Computed values

compound, symmetry, case, functional, remark, result, experiment
orthorhombic Rb2O3(ClO4), "Amm2, no. 38", -, r²SCAN, the magnetic order is undecided, net spin moment 0.10 μ_B/atom, -
monoclinic NaCoFeO3, "Cc, no. 9", -, r²SCAN+U, -, density 3.96 g/cm^3; ΔE vs. competing phases 20 meV atom⁻¹, -
K2P3, Fmmm, -, LAK, -, cell volume per atom 28.6 A^3/atom, -
hexagonal KLiTe, "P63/mmc, no. 194", -, HSE06, -, calculated bandgap energy 3.17 eV, -
hexagonal LuCo5, "P6/mmm, no. 191", -, r²SCAN, -, ΔE_f -0.10 eV per atom, -
orthorhombic CaEu2SnS4, "Cmmm, no. 65", -, r²SCAN, -, ΔE_f -1.91 eV per atom, -
tetragonal BaBe5P4, "I-4m2, no. 119", -, r²SCAN, -, net spin moment 0.00 μ_B/atom, -
monoclinic MnRhIr2Si2, "P21/m, no. 11", -, r²SCAN, -, calculated bandgap energy 0.00 eV, -
MgGa3, Pm-3m, -, GGA-PBE, -, ΔE_f -0.09 eV per atom, -
TlLuS2, R-3m, -, HSE06, -, calculated bandgap energy 1.74 eV, -
tetragonal thallium monoselenide, -, -, r²SCAN+rVV10, -, calculated bandgap energy 0.14 eV, band gap 0.74 eV (298 K)
alpha-molybdenum trichloride, "C2/m, no. 12", -, HSE06+D3, -, calculated bandgap energy 3.13 eV, -
tetragonal Ta3Mo2N2, "I4/mmm, no. 139", -, r²SCAN, -, modulus of elasticity in shear 141.6 GPa; Young modulus 367 GPa, -
Li5PS, P4/mmm, -, r²SCAN+rVV10, -, ΔE_f -1.05 eV per atom, -
LiSrC2N, P1, -, r²SCAN, -, ΔE_f -0.46 eV per atom, -
cubic manganese hexafluorozirconate, "Fm-3m, no. 225", -, r²SCAN, -, density 3.10 g/cm^3; ΔE vs. competing phases 18 meV atom⁻¹; cohesive energy 5.38 eV per atom, "density 3.177 g/cm³ (cubic, ordered ReO3 type, X-ray density)"
orthorhombic Mn4CrS5, "Cmc21, no. 36", -, r²SCAN+rVV10, -, calculated minimum direct band gap 0.26 eV, -
monoclinic Li5Mn4O10, "C2, no. 5", -, r²SCAN+U, the magnetic order is undecided, largest site-resolved magnetic moment 3.31 μ_B; saturation magnetization 0.89 T; energy advantage of parallel spin alignment over the best alternative arrangement 0.0 meV per magnetic atom, -
cubic Ti2ReNi(111) surface, "Fm-3m, no. 225", -, r²SCAN, -, surface energy 2.55 J/m², -
CaMnO2, Fd-3m, -, r²SCAN+rVV10, -, largest site-resolved magnetic moment 4.23 μ_B; saturation magnetization 0.00 T; energy advantage of parallel spin alignment over the best alternative arrangement -24 meV per magnetic atom, -
rhombohedral TlHgF3, "R3c, no. 161", without spin polarization, r²SCAN+rVV10, -, ΔE_f -1.76 eV per atom, -
trigonal VCrBe4, "P-3m1, no. 164", -, r²SCAN, -, density 4.01 g/cm^3; ΔE vs. competing phases 15 meV atom⁻¹; cohesive energy 4.13 eV per atom; N(E_F) 0.38 per eV per atom, -
tetragonal Lu2O2Te, "I4/mmm, no. 139", -, HSE06, -, calculated minimum direct band gap 2.91 eV, -
BeAl2O4, P63mc, -, HSE06, -, ΔE_f -3.06 eV per atom, "BeAl2O4 (Pnma): formation enthalpy -2301 kJ/mol (298 K, Kubaschewski's thermochemical tables)"
monoclinic RbRu2O5(OH), "Cm, no. 8", "double counting: following, kelvin: 600", PBEsol+DMFT at 600 K, -, "magnetic-ion character at the poorer band edge in DMFT, set to 0 if gapless or if a wide band determines the gap 0.0 %", -
Ba2ZnAs2, Ibam, "temperature: 300, doping: 20", a constant relaxation time in r²SCAN, -, CRTA Seebeck coefficient α at an n-type carrier density of 10²⁰ cm⁻³ and 300 K -103 μV K⁻¹; Seebeck coefficient at room temperature and a hole concentration of 10²⁰ cm⁻³ in the constant relaxation time approximation 252 μV K⁻¹, -
HgIBr, Pc, -, r²SCAN+D4, -, net spin moment 0.00 μ_B/atom, -
orthorhombic CsCuCrF6, "Imma, no. 74", -, r²SCAN+U, -, ΔE_f -2.71 eV per atom, -
monoclinic LiSi2BO6, "C2, no. 5", -, DD-r²SCANH, -, lowest direct band-to-band transition energy minus band gap in DD-r2SCANH 0.00 eV, -
hexagonal W3Cr3B2C, "P-62m, no. 189", -, GGA-PBE, -, cell volume per atom 10.6 A^3/atom, -
β-FeMoO4, C2/m, -, r²SCAN+U, -, net spin moment 0.00 μ_B/atom, -
monoclinic silver chromium thiophosphate, "P2/c, no. 13", -, GGA-PBE, -, cell volume per atom 23.9 A^3/atom, volume 20.32 Å³/atom (diffraction)